Computed values

We ran r2SCAN meta-GGA on Bi2GeTe4 (R-3m, rhombohedral) and found that its atomic volume is 33.7 Å3/atom. Experimentally, it has a volume of 29.61 Å³/atom (diffraction).
When Ag2CrS3 (Cmc21, orthorhombic) is calculated with r²SCAN+rVV10, the max. atomic moment is 2.00 μ_B, the magnetization is 0.19 T, the unsigned degree of spin polarisation at EF is 100 % and the magnetic energy difference ΔE = E_other − EFM (lowest-energy other order) is 8 meV per magnetic atom.
When CsVTe2 (C2/c, monoclinic) is calculated with r²SCAN+rVV10, the density is 4.64 g/cm³, the formation energy with respect to competing phases is 50 meV atom⁻¹ and the cohesive energy is 3.50 eV per atom.
We ran DFT (PBE) on LiY2FeO6 (P21/c) and found that its atomic volume is 10.8 Å3/atom.
We ran DFT (PBEsol) on Mn2GeO4 (I-42d) and found that its net magnetization is 0.00 μB/atom.
When Li3ZnInSi2 (R3m, rhombohedral) is calculated with r²SCAN+rVV10, the formation energy per atom is -0.24 eV per atom.
We ran r²SCAN+U on Rb2CrI4Br (I4mm, tetragonal) (remark: the magnetic order is undecided) and found that its net magnetization is 0.38 μB/atom.
When CsFeS2 (Immm, orthorhombic) is calculated with r2SCAN meta-GGA, the formation energy per atom is -1.09 eV per atom.
When YAlCO (P63mc, hexagonal) is calculated with r2SCAN meta-GGA, the shear modulus G is 108 GPa and the E is 265 GPa.
We ran HSE06 hybrid DFT on BiGaF6 (R-3, rhombohedral) and found that its calculated band gap Eg is 6.74 eV.
When KMn4AsSe3 (Cmcm) is calculated with r²SCAN+rVV10, the atomic volume is 23.5 Å3/atom.
We ran r2SCAN meta-GGA on Yb2Pt3 (R-3m) and found that its net magnetization is 0.00 μB/atom.